Li2HfTeO6 (space group R3, no. 146) was studied in r2SCAN, where its E_f equals -2.42 eV/atom. Within PBEsol, YFe2Si2 (space group I4/mmm) (+2% biaxial strain in the (001) plane) is found to have an average DOS within approximately ±0.2 eV of the Fermi level of 0.822 states/eV per atom, an E(ε) − E(0) of 8.351 meV per atom and a mean in-plane normal stress in the tension-positive convention of 4.965 GPa. ordered Ga0.5Al1.5S3 (space group Cm, no. 8) was studied in r2SCAN (remark: doubtful), where its hole conductivity effective mass (directional harmonic mean) equals 0.593 m_e. cubic perovskite PbSnO3 (space group Pm-3m, no. 221) was studied in PBEsol, where its cell volume per atom equals 13.6 Å³ per atom. Experiment gives PbSnO3 (Fd-3m) a volume of 15.39 Å³/atom (diffraction). WMoSTe3 (space group P3m1) was studied in PW91, where its calculated direct band gap equals 0.773 eV. Within PBE, HfN (hafnium nitride) (space group P63/mmc, no. 194) (-3% (0001) biaxial strain) (remark: without LO-TO splitting) is found to have a top zone-centre optical mode of 646 cm-1. PbCaRu2O6 (lead calcium ruthenium oxide) (space group I-42m, no. 121) was studied in PBE, where its cell volume per atom equals 12.2 Å³ per atom. Within PBE, Ta2CN (space group Pmmm, no. 47) (Pmmm ordered phase) is found to have an E_f of -0.77 eV/atom. Within r2SCAN, ordered Si0.5Ge0.5 (space group P3m1, no. 156) is found to have a calculated E_gap of 0.60 eV. Experimentally, Si0.5Ge0.5 (alloy, amorphous) has an optical gap of 1.45 eV (film, hydrogenated a-Si,Ge:H, about 50 at.% Ge, glow discharge, Tauc plot). Within HSE06@PBE, AgAlSeTe (space group Cc, no. 9) (-2.4% (001) biaxial strain) is found to have a calculated E_gap of 1.97 eV. Ta3Cr8Al intermetallic (space group P3m1, no. 156) was studied in PBE, where its maximum local spin moment equals 0.000 μB. Within LDA, paraelectric LiNbO3 (space group R-3c, no. 167) is found to have a calculated direct band gap of 2.488 eV. Measurements on LiNbO3 (R3c) find a smallest direct gap of 4.3 eV (single crystal, 298 K, direct transition). ordered In0.25Al0.75As (space group R3m, no. 160) (-1.6% (0001) biaxial strain) was studied in PBE, where its hole conductivity effective mass (directional harmonic mean) equals 0.196 m_e, its E(ε) − E(0) equals 5.677 meV per atom and its mean in-plane normal stress in the tension-positive convention equals -2.315 GPa. Within PBE+D3(BJ), MgCd2SnO4 (space group Amm2) (-2% uniaxial strain along [010]) is found to have a hole conductivity effective mass (directional harmonic mean) of 0.583 m_e, an E(ε) − E(0) of 1.795 meV per atom and an axial stress under uniaxial loading (tensile positive) of -1.300 GPa. Ge3BiGaTe6 (space group R3m, no. 160) (-2.4% (0001) biaxial strain) was studied in vdW-DF-cx, where its calculated E_gap equals 0.00 eV. Sr2Zr2O3Se3 (space group Pmmm, no. 47) was studied in PBE0@PBE, where its calculated E_gap equals 2.55 eV.